Simulation summary

crystal & space group & system & observed & method & remark & result \\
\hline
orthorhombic tin tungstate & - & - & volume = 13.65 Å³/atom (diffraction) & r2SCAN+rVV10 & - & cell volume per atom 13.5 Å³/atom \\
CuMg2InSe4 & I-42m & - & - & r2SCAN+rVV10 & - & mass per unit volume 4.49 g/cm3; E$_{hull}$ (compound itself excluded from the hull) 31 meV per atom; cohesive energy E$_{c}$ 3.63 eV atom⁻¹ \\
Fe(SCN)2 & C2/m & - & band gap = 3.2 eV (powder, diffuse reflectance) & hybrid DFT (HSE06) & - & computed band gap E$_{g}$ 2.98 eV \\
C40 chromium disilicide & - & - & bulk modulus = 172 GPa (single crystal) & DFT (PBEsol) & - & K$_{0}$ 211 GPa \\
Mg$_{2}$CdZnSe$_{4}$ & I$\bar{4}$2m & - & - & G0W0@r2SCAN, before the exciton & - & computed G0W0 band gap without excitonic effects 3.30 eV \\
Sc$_{4}$CP$_{2}$ & R$\bar{3}$m & - & - & DFT (r2SCAN) & - & mass per unit volume 3.23 g/cm3; E$_{hull}$ (compound itself excluded from the hull) 189 meV per atom; cohesive energy E$_{c}$ 5.40 eV atom⁻¹; density of states at the Fermi energy 0.12 per eV per atom \\
MgZnTeS & P3m1 & (11$\bar{2}$0) surface & - & DFT (r2SCAN) & - & ionization energy 5.59 eV \\
zinc blende calcium selenide & - & - & CaSe (Fm-3m): highest zone-centre phonon = 168 cm⁻¹ (single crystal, infrared reflection) & r2SCAN+rVV10 & without LO-TO splitting & highest-frequency Γ mode without LO–TO splitting 210 1/cm \\
SrPtO$_{3}$ & Pm$\bar{3}$m & - & - & r2SCAN, from the optical spectrum & - & conduction-electron plasma energy 4.28 eV \\
γ-selenium dioxide & Pmc2$_{1}$ & - & - & r2SCAN+rVV10, harmonic & - & lowest phonon frequency at cell-doubling wave vectors from r2SCAN (negative values denote imaginary modes) 17 1/cm; highest Γ-point phonon frequency without LO-TO splitting (r2SCAN) 934 1/cm; lowest zone-center optical phonon frequency from r2SCAN (imaginary modes shown as negative) 32 1/cm; average phonon frequency (r2SCAN) 363 1/cm; E$_{ZPE}$ (r2SCAN) 67.4 meV per atom; upper edge divided by lower edge of the lowest-frequency gap in the r2SCAN phonon spectrum (set to 1 without a gap) 1.38 \\
La$_{3}$Mg$_{7}$Tl$_{4}$ & C2/m & (112) surface & - & DFT (r2SCAN) & - & work function φ 3.62 eV \\
Ti$_{7}$TaN$_{8}$ & Fm$\bar{3}$m & - & - & the Boltzmann equation for a metal (r2SCAN, scaled by Ziman's formula, with PBEsol's spin-orbit correction) & - & phonon-limited resistivity at 77 K from the Ziman formula (r2SCAN, including any spin-orbit correction) 2.10 μΩ-cm \\